First-principles data

MEAM (force field) run on bcc Fe (space group Im-3m) finished: volume = 11.7 Å³/atom; vs experimental value: volume 11.78 Å³/atom (diffraction)
PBEsol run on molybdenum iron boride (space group P4/mbm) finished: lattice constant a = 5.703 Å, lattice constant c = 3.137 Å; vs experimental value: a = 5.782, c = 3.148 Å (Si2U3 type)
HSE06 run on ScAg3As2O7N (space group Cm), two solute atoms near each other finished: lattice constant a = 16.20 Å, lattice constant b = 5.805 Å, lattice constant c = 9.212 Å, shortest distance between the two N atoms = 2.800 Å
N12 run on Cd3Zn3Se5Te (space group Cm), neutral Te_Se (site 2 of 5), pure-element reservoirs, 36-atom supercell (remark: doubtful: it includes the strain energy of another functional's geometry) finished: formation energy = 0.56 eV
r2SCAN run on NaLi4NBr2 (space group R-3m) finished: hole mass (harmonic mean over directions) = 1.129 m_e
PET-MAD-S 1.6 (machine-learned potential) run on intermetallic Mg3Pd4Al (space group I4/mmm), neutral Pd_Mg (14-fold site), pure-element reservoirs, 32-atom supercell finished: formation energy = 0.70 eV
LDA run on Ga2SnI6 (gallium tin iodide) (space group R3) (remark: doubtful: it includes the strain energy of another functional's geometry) finished: formation energy = -0.78 eV/atom
r2SCAN+D3(BJ)-ATM run on Ca3Pd2In3Ge (space group P-62m), (10-10) surface, 6.6 Å film (remark: doubtful) finished: density of states within about 0.2 eV of the Fermi level = 0.478 states/eV per atom